Calculated properties

compound & space group & method & remark & E$_{f}$ [eV atom⁻¹] & measured \\
\hline
NaSbSe$_{2}$ & No. 166 & DFT (PBE) & - & -0.64 & - \\
Sb$_{2}$GaP$_{2}$As & No. 156 & DFT (PBEsol) & doubtful: it relaxed to a cell whose proportions differ from the given one's by over 8% & 0.16 & - \\
Zr$_{3}$Co$_{3}$Ge$_{2}$Si & No. 174 & DFT (PBEsol) & - & -0.77 & - \\
Nb$_{2}$CN & No. 74 & SevenNet-0 (machine-learned potential) & - & -0.76 & - \\
ZrGeO$_{4}$ & No. 119 & MACE-MPA-0+D3(BJ) (machine-learned potential) & - & -2.59 & - \\
HfTiS4 & I-4m2 & r2SCAN meta-GGA & - & -1.51 & - \\
TiWC & No. 156 & PET-OMAD-S (machine-learned potential) & - & -0.54 & - \\
Ni$_{4}$AgCuSn$_{2}$ & No. 6 & r2SCAN meta-GGA & doubtful: it includes the strain energy of another functional's geometry & 0.02 & - \\
P$_{2}$S$_{3}$ & No. 14 & PET-OMAD-S (machine-learned potential) & doubtful: it includes the strain energy of another functional's geometry & -0.09 & P2S3 (phase not stated): formation enthalpy -19.2 kcal/mol (298 K) \\
InGa & No. 221 & DFT-LDA & - & 0.07 & - \\
NbRh6Ge6 & P6/mmm & DFT (PBEsol) & - & -0.42 & - \\
AgReO$_{4}$ scheelite & - & DFT (PBEsol) & - & -1.34 & formation enthalpy -735.8 kJ/mol (evaluated thermochemical data) \\
AgBa$_{3}$N & No. 194 & optB88-vdW & - & -0.60 & - \\
Cd$_{5}$Pb$_{3}$Te$_{8}$ & No. 8 & PBE+D3 & - & -0.33 & - \\
In$_{2}$AlNAs$_{2}$ & No. 156 & r2SCAN meta-GGA & doubtful: it includes the strain energy of another functional's geometry & -0.32 & - \\
Li2PdI6 & I4/mmm & r2SCAN meta-GGA & - & -0.64 & - \\
CoTe & P63/mmc & MACE-MPA-0 (machine-learned potential) & - & -0.08 & formation enthalpy -39 kJ/mol (298 K) \\
WReS$_{3}$Se & No. 156 & PBE+D3(BJ) & - & -0.57 & - \\
LuScSi$_{2}$O$_{7}$ & No. 15 & SevenNet-l3i5 (machine-learned potential) & - & -3.21 & - \\
BaLaAu$_{10}$ & No. 47 & PBEsol+D3(BJ) & doubtful: it includes the strain energy of another functional's geometry & -0.28 & - \\
cubic perovskite YAlO$_{3}$ & - & MS2 & - & -3.46 & YAlO3 (perovskite, Pnma): formation enthalpy -1813.4 kJ/mol (298 K) \\
Hf2Sn3O10 & Cmmm & r2SCAN meta-GGA & - & -2.61 & - \\
juangodoyite (Na$_{2}$CuC$_{2}$O$_{6}$) & No. 14 & DFT (PBEsol) & doubtful: it includes the strain energy of another functional's geometry & -1.49 & - \\
Th$_{2}$CoN$_{3}$ & No. 71 & DFT (PBEsol) & - & -1.44 & - \\